First-principles data

* Mn2IrCo (space group C2/m), +3% biaxial strain in the (001) plane: GGA-PBEsol (remark: not the ground state; doubtful) net magnetic moment μ 0.4 μB per atom
* RbBr (rubidium bromide) (space group No. 221), under +4.5% shear between [001] and [110]: DFT-LDA strain energy 2.245 meV per atom, shear stress 0.516 GPa
* SnO2 (tin dioxide), 2D slab, -1% in-plane uniaxial strain perpendicular to the shortest lattice vector: GGA-PBE (remark: doubtful) hole effective mass mh* harmonically averaged over directions 3.735 m_e
* VTaNbC3 (space group I4mm): DFT-LDA formation energy per atom -0.6 eV per atom
* HfCu (space group No. 221): MACE-MPA-0 (machine-learned potential) formation energy per atom -0.1 eV per atom
* spinel nickel chromite (space group No. 227): GGA-PBEsol net magnetic moment μ 0.6 μB per atom [measured: saturation moment per atom 0.0471 μB (spinel, 4 K)]
* Cu2SnGeO6 (space group No. 146): DFT-LDA mean atomic volume 10 Å³/atom
* InGa3Al2N6 (space group No. 8), +1% equibiaxial strain in (001): HSE06@PBE calculated minimum direct energy gap 2.819 eV
* ScZnAlO4 (space group No. 160), +2% equibiaxial strain in (0001): MACE-MPA-0 (machine-learned potential) strain energy 7.593 meV per atom, average in-plane normal stress (+ tensile, − compressive) 5.232 GPa
* InGaPSb (space group No. 156), +1.6% equibiaxial strain in (0001): WC N(E) within ~0.2 eV of EF 0.157 states/eV per atom, mean Fermi velocity ⟨vF⟩ 3.365 10⁵ m/s
* Y3Si6N11 (space group P4bm), at 6 GPa: GGA-PBEsol mean atomic volume 11 Å³/atom
* RuB2 (ruthenium diboride) (space group No. 59), +2.4% equibiaxial strain in (001): MACE-MPA-0 (machine-learned potential) (remark: without LO-TO splitting) highest-frequency Γ mode without LO–TO splitting 608 cm-1
* PbRu2HfO6 (space group No. 123): r²SCAN density of states at the Fermi level 0.606 states/eV per atom
* MgS (magnesium sulfide) (space group No. 186), pressure: 3 GPa: CHGNet 0.3.0 (machine-learned potential) mean atomic volume 22 Å³/atom [measured: MgS (Fm-3m) at ambient pressure: volume 17.61 Å³/atom (diffraction)]
* BaFe2HfO6 (space group P4/mmm): MACE-MPA-0 (machine-learned potential) mean atomic volume 12 Å³/atom
* Cs2SeBr6 (cesium hexabromoselenate) (space group No. 225): r²SCAN G_Hill 6.78 GPa, Young's modulus (Voigt–Reuss–Hill average) 17.04 GPa, elastic stiffness constant C11 18.32 GPa, elastic stiffness constant C12 8.34 GPa, elastic stiffness constant C44 8.32 GPa
* ZrSi (space group P63/mmc): GGA-PBE (remark: doubtful: the k-mesh, or the interpolation on it, may be too coarse) N(E) within ~0.2 eV of EF 0.365 states/eV per atom, mean Fermi velocity ⟨vF⟩ 4.053 10⁵ m/s
* Ti3W3Al2C4 (space group No. 156): GGA-PBEsol N(E) within ~0.4 eV of EF 0.378 states/eV per atom
* W2O3S3 (space group No. 35), pressure: 4 GPa: rev-vdW-DF2 N(E) within ~0.2 eV of EF 0.143 states/eV per atom
* cubic perovskite potassium lead tribromide (space group No. 221): GGA-PBEsol mean atomic volume 40 Å³/atom
* chalcopyrite magnesium silicon phosphide, +1.6% strain applied along the [001] axis: GGA-PBEsol (remark: without LO-TO splitting) highest-frequency Γ mode without LO–TO splitting 476 cm-1
* HfTiO4 (hafnium titanate) (space group No. 119), +1% equibiaxial strain in (001): GGA-PBEsol out-of-plane strain ε⊥ for the (001) orientation -1.309 %
* TaWSSe3 (space group No. 156), -2.4% equibiaxial strain in (11-20): rVV10 N(E) within ~0.2 eV of EF 0.426 states/eV per atom, strain energy 9.143 meV per atom, average in-plane normal stress (+ tensile, − compressive) -2.971 GPa
* LiAlF4 (lithium tetrafluoroaluminate) (space group No. 166): GGA-PBE ρ_calc 3.085 g/cm3, average nearest-neighbor distance ⟨dNN⟩ 1.960 Å, cell length a 3.586 Å, average of the 2 shortest interatomic distances from the Al site 1.766 Å
* EuSiN2 (space group No. 156): r2SCAN+rVV10 (remark: doubtful) N(E) within ~0.2 eV of EF 0.247 states/eV per atom, spin polarization near the Fermi level 85.11 %
* HfZrTaNb2N5 (space group No. 44): SevenNet-l3i5 (machine-learned potential) formation energy per atom -1.3 eV per atom
* YLiS2O8 (space group No. 38), pressure: 15 GPa: PBE0@PBE calculated minimum direct energy gap 8.585 eV
* zinc-blende boron phosphide (space group No. 216): PET-OMat-S (machine-learned potential) mean atomic volume 12 Å³/atom [measured: volume 11.77 Å³/atom (diffraction)]
* T′-phase praseodymium cuprate: r²SCAN net magnetic moment μ 0.5 μB per atom
* TaMo5N6 (space group No. 8): GGA-PBE mean atomic volume 10 Å³/atom
* Mg3CdF8 (space group No. 221): PBE+D3 formation energy per atom -3.2 eV per atom
* InGaTe2, sheet: r²SCAN average nearest-neighbor distance ⟨dNN⟩ 2.693 Å, thickness t measured between outermost atomic centres 5.275 Å, cell length a 4.204 Å, average of the 3 shortest interatomic distances from the Te site 2.769 Å